DFT results

| Compound | Space group | System | Theory | Remark | Result | experiment |
|---|---|---|---|---|---|---|
| Sc3Co2PdAg3Zn3 | Imm2 | - | HSE06 hybrid DFT | doubtful | enthalpy of formation -0.37 eV/atom | - |
| ZrMoN | Pmn21 | on the lattice of TiMoN | r2SCAN meta-GGA | - | mean density of states in a window of roughly ±0.2 eV centred on EF 0.454 states/eV per atom; isotropically averaged Drude plasma energy 5.029 eV; direction-averaged ρλ 10.53 10⁻¹⁶ Ω m² | - |
| LaIrGeN | P4/nmm | - | PET-OMat-S (machine-learned potential) | without LO-TO splitting | highest optical phonon frequency at Γ 632 cm^-1 | - |
| MgZnTiSnO6 | R3 | - | MACE-MPA-0 (machine-learned potential) | - | bulk elastic modulus 121 GPa | - |
| ZrCu2Ga | Fm-3m | uniaxial [111] strain of -1.5% | SCAN+rVV10 | - | mean density of states in a window of roughly ±0.2 eV centred on EF 0.270 states/eV per atom; mean Fermi velocity ⟨vF⟩ 8.146 10⁵ m/s; strain energy Es 0.830 meV/atom; tension-positive uniaxial stress -2.301 GPa | - |
| NaYIn2Cl6 | R3 | - | r2SCAN meta-GGA | - | me* 0.87 m_0 | - |
| InGa6P7 | Imm2 | (001)-plane biaxial strain: +2.4%, cell clamped out of plane | r2SCAN meta-GGA | - | strain energy Es 13.76 meV/atom; ⟨σ∥⟩ (tension positive) 4.157 GPa | - |
| Na2Cu2SeTe | P-6m2 | - | HSEsol | - | calculated smallest direct gap 0.645 eV | - |
| K2TeI4 | I4/mmm | - | DFT-LDA | - | atomic volume 39.4 Å³ per atom | - |
| BeLiVO4 | I-4 | (100) biaxial strain, ε = +2.25% | DFT (PBEsol) | - | static k value 7.9 | - |
| Ti3Pt2Al | P4/mmm | - | DFT (PBEsol) | - | mean density of states in a window of roughly ±0.2 eV centred on EF 1.000 states/eV per atom; Hill-averaged shear modulus GH 88.66 GPa; VRH Young's modulus 227.1 GPa; stiffness matrix element C11 292.7 GPa; stiffness matrix element C12 101.7 GPa; stiffness matrix element C13 124.8 GPa | - |
| MgZn2Ga3 | Cmmm | - | PET-OMat-S (machine-learned potential) | - | lowest optical-branch frequency at the BZ center (negative for an imaginary mode) 69.81 cm^-1 | - |
| rock-salt ZnO | Fm-3m | - | SCAN+rVV10 | - | atomic volume 9.7 Å³ per atom | ZnO (P63mc): volume 11.80 Å³/atom (diffraction) |
| Ca3Ag2Ga | P4/mmm | - | r2SCAN meta-GGA | - | bulk elastic modulus 41 GPa | - |
| SrAg5Zn | I-4m2 | - | r2SCAN meta-GGA | - | ρph(300 K) in the ab plane 13.13 μΩ-cm; c-axis ρe-ph at 300 K 16.47 μΩ-cm; electron-phonon mass enhancement parameter λ 0.358; electronic mean free path ℓ at 300 K 12.11 nm | - |
| Ag2ZnSiS2Se2 | Fmm2 | in the unit cell of Ag2ZnGeS2Se2 | r2SCAN meta-GGA | without LO-TO splitting | highest optical phonon frequency at Γ 454 cm^-1 | - |